crystal & symmetry & case & functional & result & expt. \\
\hline
rhombohedral Pb$_{2}$CoTeO$_{6}$ & R$\bar{3}$ & - & DFT-HSE06 & cell length a 5.696 angstrom; length of lattice vector c 13.74 angstrom; density 8.991 g/cc; average nearest-neighbour interatomic distance 2.073 angstrom; shortest bond length from Te to its first coordination sphere 1.921 angstrom; d$_{max}$ from Te to its first coordination shell 1.921 angstrom & a = 5.678 Å (rhombohedral ordered double perovskite, 295 K, hexagonal setting, X-ray powder diffraction); Pb2CoTeO6 (cubic, Fm-3m): density = 8.994 g/cm³ (single crystal, X-ray density from cell) \\
triclinic ordered InTe$_{0.25}$Se$_{0.25}$S$_{0.5}$ & P1 & Cm atomic arrangement with 60% mixed pairs & HSE06+D3 & cell length a 4.027 angstrom; b 6.937 angstrom; length of lattice vector c 8.922 angstrom; density 5.019 g/cc; average nearest-neighbour interatomic distance 2.578 angstrom & - \\
Hf2NbSe2Te4 & P3m1 & - & r2SCAN+D3(BJ) & cell length a 3.786 angstrom; length of lattice vector c 19.84 angstrom; density 7.537 g/cc; average nearest-neighbour interatomic distance 2.778 angstrom & - \\
monoclinic LuGaO$_{3}$ & C2/m & - & DFT-r2SCAN & cell length a 11.34 angstrom; b 3.198 angstrom; length of lattice vector c 6.888 angstrom; density 8.040 g/cc; average nearest-neighbour interatomic distance 2.000 angstrom; β angle of the conventional unit cell 104.5 degrees & LuGaO3 (phase not stated): density = 8.8 g/cm³ \\
monoclinic Fe$_{6}$CoNi$_{5}$ & P2/m & 3 GPa & DFT-PBEsol & cell length a 6.043 angstrom; b 2.458 angstrom; length of lattice vector c 8.570 angstrom; density 8.969 g/cc; average nearest-neighbour interatomic distance 2.454 angstrom; shortest bond length from Fe to its first coordination sphere 2.449 angstrom & - \\
tetragonal Co$_{4}$Pt$_{5}$ & I4/mmm & - & DFT-PBEsol & cell length a 8.040 angstrom; length of lattice vector c 3.673 angstrom; density 16.94 g/cc; average nearest-neighbour interatomic distance 2.585 angstrom & - \\
monoclinic CoPdNi$_{2}$Si$_{4}$ & Pm & -3% isotropic strain within the (001) plane & DFT-r2SCAN & cell length a 5.132 angstrom; b 3.162 angstrom; length of lattice vector c 5.971 angstrom; density 6.772 g/cc; average nearest-neighbour interatomic distance 2.274 angstrom; shortest bond length from Si to its first coordination sphere 2.212 angstrom & - \\
rhombohedral Y$_{2}$IrPd$_{3}$ & R$\bar{3}$m & 8 GPa & DFT-r2SCAN & cell length a 5.249 angstrom; length of lattice vector c 13.21 angstrom; density 10.89 g/cc; average nearest-neighbour interatomic distance 2.784 angstrom; shortest bond length from Ir to its first coordination sphere 2.673 angstrom; d$_{max}$ from Ir to its first coordination shell 2.673 angstrom & - \\